Calculated properties

C1 Si1 Y3 (Pm-3m, No. 221) was studied in r²SCAN, where its magnetization M equals 0.00 μ_B/atom.

β-MoSi2 (P6222, No. 180) was studied in r²SCAN, where its enthalpy of formation equals -0.44 eV atom⁻¹. Experiment gives MoSi2 (I4/mmm) a formation enthalpy of -137.1 kJ/mol (298 K, combustion calorimetry).

Within r²SCAN, Cu4 Ge11 Te13 (Cm, No. 8) is found to have a crystallographic density Dx of 6.17 g/cm^3, an energy relative to competing phases of 82 meV/atom and an atomisation energy per atom of 3.14 eV atom⁻¹.

LiZnVO4 (R-3) (temperature: 300) was studied in Boltzmann equation in PET-MAD, on a structure that the potential relaxed and DFT didn't, where its off-diagonal share of the lattice thermal conductivity at room temperature in an MLIP-based BTE calculation equals 8.09 %, its four-phonon scattering fraction for heat-carrying phonons at room temperature (BTE, MLIP) equals 13.9 %, its phonon MFP at 50% of cumulative κL at room temperature from the Boltzmann transport equation with an MLIP equals 48.9 nm, its a-axis lattice thermal conductivity at room temperature (BTE, machine-learned potential) equals 3.78 W/mK, its κL along b at room temperature (BTE, MLIP) equals 3.78 W/mK and its lattice thermal conductivity along [001] at room temperature obtained by solving the BTE with MLIP force constants equals 4.43 W/mK.

Within r²SCAN, a (210)-oriented Sb2 Zn1 surface (Pbca, No. 61) is found to have a γ_surf of 0.33 J m⁻².

Within r2SCAN+rVV10, a (010)-oriented Cs4 S3 Te3 surface (P21, No. 4) is found to have a γ_surf of 0.25 J m⁻².

Within DD-RSH-CAM, Al2 Li1 P1 S2 (Pnnm, No. 58) is found to have a calculated band gap of 4.08 eV.

Au2 Sb1 Sn1 (P63/mmc, No. 194) was studied in G0W0 from r2SCAN, where its G0W0 quasiparticle lifetime of electrons 2 eV above the Fermi level equals 9.0 fs, its mean free path for inelastic scattering of 2 eV electrons at the G0W0 level equals 10.0 nm, its mean free path for inelastic scattering of 5 eV electrons at the G0W0 level equals 2.2 nm, its G0W0 hole lifetime at 2 eV equals 9.5 fs and its inelastic scattering length of holes at 2 eV in the G0W0 approximation equals 8.0 nm.

Lu2Sc2C3 (I213) (temperature: 600, bands: hse06, carriers: holes, doping: 19) was studied in AMSET without the carriers' screening of phonons (r2SCAN's bands fitted to HSE06's, with spin-orbit coupling), where its thermoelectric power from AMSET for 10¹⁹ holes/cm³ at 600 K equals 305 uV/K, its AMSET power factor S²σ at optimal hole doping at 600 K equals 26.3 μW/(cm K²), its AMSET best-axis power factor S²σ at optimal hole doping at 600 K equals 26.3 μW/(cm K²), its best-to-worst-axis S²σ ratio at 600 K from AMSET, at the hole concentration that maximises the best-axis S²σ equals 1.0 and its peak p-type ZT at 600 K with an assumed lattice thermal conductivity equals 0.75.

Within Boltzmann equation in r2SCAN+U, O2 V1 (Pbca, No. 61) (temperature: 300) is found to have a mode-averaged phonon linewidth normalized by frequency at room temperature in r2SCAN with a Hubbard U correction of 1.4 % and a relative contribution of phonon coherences to the lattice thermal conductivity at room temperature (BTE, r2SCAN+U) of 4.91 %.

a (001)-oriented Co1 W1 Zr1 surface (Imma, No. 74) was studied in r²SCAN, where its γ_surf equals 2.68 J m⁻².

The (11-1) surface of Cs2Hg3SiTe6 (C2/c) was studied in r²SCAN, where its γ_surf equals 0.15 J m⁻².

B6 Mg2 Nb1 (P6/mmm, No. 191) was studied in r²SCAN, where its mean atomic volume equals 9.4 Å³ per atom.

Within r²SCAN, As1 In2 P1 (Pna21, No. 33) is found to have a lattice thermal conductivity κa at room temperature from r2SCAN BTE calculations of 37.13 W/mK, a BTE-calculated b-direction phonon thermal conductivity κph at room temperature in r2SCAN of 32.93 W/mK, a c-axis lattice thermal conductivity at room temperature from the Boltzmann transport equation with r2SCAN of 36.36 W/mK, a r2SCAN BTE mean free path Λ50 at 50% thermal conductivity accumulation at room temperature of 1105.3 nm, a direction-averaged phonon thermal conductivity of the isotopically pure crystal at room temperature from the Boltzmann transport equation with r2SCAN of 35.57 W/mK and a Γ_4ph/Γ_total of heat-carrying phonons (r2SCAN, 300 K) of 29 %.

a (111)-oriented In3 O6 Sn1 surface (Ibca, No. 73) was studied in r²SCAN, where its γ_surf equals 0.66 J m⁻².

Al3 As4 Ga1 (P-4m2, No. 115) was studied in r²SCAN, where its lattice thermal conductivity κa at room temperature from r2SCAN BTE calculations equals 51.77 W/mK, its BTE-calculated b-direction phonon thermal conductivity κph at room temperature in r2SCAN equals 51.77 W/mK, its c-axis lattice thermal conductivity at room temperature from the Boltzmann transport equation with r2SCAN equals 39.10 W/mK, its r2SCAN BTE mean free path Λ50 at 50% thermal conductivity accumulation at room temperature equals 262.5 nm, its direction-averaged phonon thermal conductivity of the isotopically pure crystal at room temperature from the Boltzmann transport equation with r2SCAN equals 48.09 W/mK and its r2SCAN BTE 4ph share of heat-carrying phonon scattering at room temperature equals 10.4 %.